DFT results

- VCo4Al3 intermetallic [P4/mmm]: LDA net moment 0.00 μB per atom
- AlIn5P5Sb [Pmm2]: B3LYP theoretical band gap 1.26 eV
- yttrium orthosilicate (Y2SiO5) [Pnma]: LAK (remark: doubtful: it includes the strain energy of another functional's geometry) energy of formation -3.62 eV per atom [experimental value: Y2SiO5 (C2/c): formation enthalpy -2868 kJ/mol (high-temperature drop solution calorimetry)]
- sodium titanium disulfide (NaTiS2) [P-3m1], at 15 GPa: HSE06 density of states within about 0.2 eV of the Fermi level 0.377 states/eV per atom, mean Fermi velocity 4.955 10⁵ m/s
- tetragonal silicon disulfide [I-42d], +3.6% [110]/[001] shear strain: DD-r²SCANH theoretical smallest direct gap 5.050 eV
- Al2Cu2Pd2TiZr [P-4m2]: r²SCAN-L energy of formation -0.54 eV per atom
- KFeSe2 (potassium iron selenide) [C2/c], (001) biaxial strain, ε = +0.75%: TASK largest spin moment on one atom 3.574 μB [experimental value: unstrained KFeSe2 (C2/c): ordered moment 3 μB (powder, for Fe, neutron diffraction)]
- C12H10P2Te2 [P1]: LDA hole mass (harmonic mean over directions) 0.998 m_e
- HNZr [P4222]: SevenNet-l3i5 (machine-learned potential) volume 11.2 Å³ per atom
- scheelite-type yttrium orthovanadate, at 1.5 GPa: HLE17 theoretical band gap 2.85 eV [experimental value: YVO4 (zircon, I41/amd) at ambient pressure: band gap 3.8 eV (single crystal, optical absorption and reflectance)]
- Ru3Co2Si5 [R-3m]: PBEsol density of states within about 0.2 eV of the Fermi level 0.515 states/eV per atom, spin polarisation near the Fermi level 41.55 %, largest spin moment on one atom 0.602 μB
- NaZn2AlSe4 (sodium zinc aluminum selenide) [P1]: r²SCANh theoretical band gap 2.39 eV
- Co2NiSi2 [P3m1]: MACE-MPA-0 (machine-learned potential) (remark: without LO-TO splitting) top optical phonon 357 cm⁻¹
- FScSe [Pmmn]: evGW@r²SCAN theoretical band gap 3.48 eV
- BaMg2O7Si2 [C2/c]: r²SCAN+D3(BJ)-ATM+SOC (remark: doubtful) hole mass (harmonic mean over directions) 6.225 m_e
- strontium mononitride (SrN) [C2/m], +4.5% [100]/[010] shear strain: PBEsol theoretical band gap 0.00 eV
- Hf3PtS2Se6 [P2/m], +1% uniaxial strain along [010]: HSE06+D3 theoretical band gap 0.88 eV
- Al5As4Bi [I-4]: PET-OMAD-S (machine-learned potential) shear modulus (Hill average) 32.74 GPa, Young's modulus (Hill average) 83.25 GPa, elastic constant C11 97.15 GPa, elastic constant C12 38.14 GPa, elastic constant C13 46.24 GPa, elastic constant C33 90.24 GPa
- Hf3Pd2Al3 intermetallic [P-62m], uniaxial [1-100] strain of -3%, laterally clamped: r2SCAN density of states within about 0.2 eV of the Fermi level 0.512 states/eV per atom
- hexagonal close-packed ruthenium, +0.75% axial strain in the [11-20] direction: HSE06 theoretical band gap 0.00 eV [experimental value: unstrained Ru (hexagonal, P63/mmc): band gap 0 eV (a metal, no gap)]
- Au3Al intermetallic [I4/mcm]: MACE-MPA-0 (machine-learned potential) volume 17.4 Å³ per atom
- FeTiAs [P-62m]: TM (remark: doubtful) energy of formation -0.36 eV per atom
- Hf2SnV2S10 (hafnium tin vanadium sulfide) [P-3m1], constrained to the Hf2SnV2Se10 lattice: LDA net moment 0.14 μB per atom
- Sr3Au2Sn3Pb intermetallic [P1], ordering with P1 symmetry, 50% of pairs unlike: HSE06 density of states within about 0.4 eV of the Fermi level 0.322 states/eV per atom